Calculated properties

1. Lu2Si2O7 (space group C2/m): PBEsol calculated smallest direct gap 4.611 eV [experiment: optical gap 7.15 eV (10 K, exciton peak in synchrotron VUV luminescence excitation)]
2. AgMg2Br5 (space group Cmcm): LDA calculated smallest direct gap 2.045 eV
3. SnPtS4 (space group P3m1), -1% biaxial strain in the (0001) plane: GW (G0W0 from PBEsol) calculated smallest direct gap 2.145 eV
4. C34H16 (space group P2_1/c), biaxially strained by -2.25% in the (001) plane: rVV10 calculated smallest direct gap 1.436 eV
5. B2 CaTe, at 1.5 GPa: PBEsol (remark: doubtful: the k-points may have missed a band edge, or a crossing of bands) calculated smallest direct gap 0.359 eV
6. AlCuMg2Se4 (space group I-4), at 6 GPa: PBE0 calculated smallest direct gap 3.787 eV
7. InAlLa2O6 (space group R-3): HSE12s calculated smallest direct gap 6.336 eV, median energy of the optical transitions 10.44 eV
8. Cu3KRb2P2 (space group R-3m): HSE06 calculated smallest direct gap 2.133 eV, median energy of the optical transitions 4.693 eV
9. HfZr3O8 (space group P1), +0.75% biaxial strain in the (001) plane: HSE06@PBE calculated smallest direct gap 6.091 eV
10. chalcopyrite AgAlSe2 (space group I-42d), -0.5% uniaxial strain along [001]: HSE06 calculated smallest direct gap 2.329 eV, median energy of the optical transitions 6.602 eV, energy relative to the unstrained cell 0.063 meV/atom, uniaxial stress, positive in tension -0.147 GPa [experiment: unstrained AgAlSe2 (chalcopyrite, I-42d): band gap 2.55 eV]
11. C6H4BrNO (space group P21/c), at 2 GPa: LDA calculated smallest direct gap 2.338 eV
12. Li2SiWO6 (space group R3): HSE06 calculated smallest direct gap 4.685 eV, shear modulus (Hill average) 48.47 GPa, Young's modulus (Hill average) 126.2 GPa, elastic constant C11 305.9 GPa, elastic constant C12 133.0 GPa, elastic constant C13 18.83 GPa
13. IrLi2AgH6 (space group P-3m1): LDA calculated smallest direct gap 2.181 eV
14. GaSbO4 (space group P2/c): HSE06 calculated smallest direct gap 3.265 eV, median energy of the optical transitions 11.31 eV
15. MoMg3N4 (space group Pmn2_1): PBEsol calculated smallest direct gap 3.146 eV
16. CS2 (space group P4_2/mnm): HSE06 calculated smallest direct gap 3.792 eV